Calculated properties

compound	space group	system	functional	theoretical band gap [eV]	measured
tetragonal TiRu$_{5}$Al$_{4}$	P4/mmm, tetragonal	(110) face, d$_{slab}$ = 8.5 Å	HISS	0.00	-
tetragonal Cs$_{2}$AgCuBr$_{6}$	I4/mmm, tetragonal	(100) face, d$_{slab}$ = 7.4 Å	HSE06	1.43	-
monoclinic ordered Pb$_{4}$Se$_{2.5}$S$_{0.5}$	C2/m, monoclinic	-	r²SCAN	0.00	-
MoIr$_{8}$	-	(100) thin film, thickness ≈ 8 Å, indexed as {110} in the underlying cubic cell, Co substituted for the outermost Ir	HSE06	0.00	-
tetragonal BeZnSn$_{2}$As$_{4}$	I$\bar{4}$2m, tetragonal	-	HSEsol	0.74	-
silver (Ag)	-	(311) face, d$_{slab}$ = 15.9 Å	HSE06	0.00	bulk Ag (Fm-3m): band gap = 0 eV (a metal, no gap)
rhombohedral Mo$_{3}$PtS$_{4}$Te$_{4}$	R3m, rhombohedral	-	MVS	0.00	-
tetragonal Sr$_{2}$ScO$_{3}$F	P4/nmm, tetragonal	(100) face, d$_{slab}$ = 6.0 Å	HSE06	3.52	bulk Sr2ScO3F (K2MgF4-type layered perovskite, I4/mmm): band gap = 5.38 eV (powder, diffuse reflectance spectroscopy)
rhombohedral ordered SnS$_{0.5}$Se$_{1.5}$	R$\bar{3}$m, rhombohedral	nanosheet, N = 2 layers	HSEsol	1.28	-
cubic VPt$_{3}$	Pm$\bar{3}$m, cubic	(311) face, d$_{slab}$ = 5.8 Å	HSE06	0.00	-
tetragonal V$_{4}$CrMn	P4/mmm, tetragonal	-	HSE12s	0.00	-
triclinic potassium tribromide (KBr$_{3}$)	P$\bar{1}$, triclinic	-	HSE06	2.31	-
CdH2F4	Fddd	-	HSE06	7.02	-
orthorhombic silver aluminum telluride (AgAlTe$_{2}$)	Pmn2$_{1}$, orthorhombic	-	r²SCAN	0.32	AgAlTe2 (chalcopyrite, I-42d): band gap = 2.27 eV (300 K)
PtAg$_{3}$Zn$_{4}$	-	(110) thin film, thickness of about 8 Å, with substitution of the outermost Ag by In	PBEsol	0.00	-
Hf2SnSiO8	Imm2	-	TASK	4.39	-
tetragonal AgZnPS$_{4}$	I$\bar{4}$, tetragonal	(100) face, d$_{slab}$ = 14.2 Å	r²SCAN	2.76	bulk AgZnPS4 (Pna21): optical gap = 2.76 eV (at an unstated temperature)
orthorhombic Zr$_{5}$CN$_{4}$	Immm, orthorhombic	-	HSE06	0.00	-
orthorhombic LaNiGe$_{2}$	Cmcm, orthorhombic	-	HSE06	0.00	-
BaSrCu2Si2	-	(11-20) film, about 8 Å thick, with Cs for the outermost Ba	HSEsol+SOC	0.00	-
tetragonal Zr$_{3}$Fe$_{2}$Au	P4/mmm, tetragonal	(101) face, d$_{slab}$ = 8.9 Å	HSE06	0.00	-
monoclinic Pb$_{2}$GeTeSe$_{2}$	C2/m, monoclinic	-	HSE06	0.44	-
trigonal lead(II) iodide (PbI$_{2}$)	P3m1, trigonal	nanosheet, N = 2 layers	HSE06	3.18	PbI2 (R-3m): band gap = 2.98 eV (film, 1 layer, scanning tunnelling spectroscopy)
orthorhombic HfTi$_{2}$O	Cmmm, orthorhombic	(100) face, d$_{slab}$ = 4.6 Å	r2SCAN+D3(BJ)	0.00	-
tetragonal Ta$_{5}$RhPt$_{4}$	P4/mmm, tetragonal	-	r²SCAN	0.00	-
monoclinic AgAlSe$_{2}$O$_{8}$	C2/m, monoclinic	-	CAM-B3LYP	7.00	-
monoclinic ZrS$_{2}$I$_{2}$	C2/m, monoclinic	nanosheet, N = 4 layers	HSE06+D3	2.28	-
monoclinic indium monoselenide (InSe)	C2/m, monoclinic	-	r2SCAN+D3(BJ)	0.76	InSe (hexagonal): band gap = 1.32 eV (30 K)
cubic TaPtCuZn	F$\bar{4}$3m, cubic	(110) face, d$_{slab}$ = 4.3 Å	HSE06	0.00	-
rhombohedral lead hafnate (PbHfO$_{3}$)	R$\bar{3}$, rhombohedral	(11$\bar{2}$0) face, d$_{slab}$ = 8.5 Å	PBEsol	3.20	bulk PbHfO3 (perovskite, Pbam): band gap = 3.4 eV (optical measurement)
monoclinic ZrNb$_{2}$Te$_{6}$	C2/m, monoclinic	nanosheet, thickness 1 layer	HSE06+D3(BJ)	0.00	-
cubic Cs$_{2}$NaAlF$_{6}$	-	(110) face, d$_{slab}$ = 9.1 Å	r²SCAN	6.19	-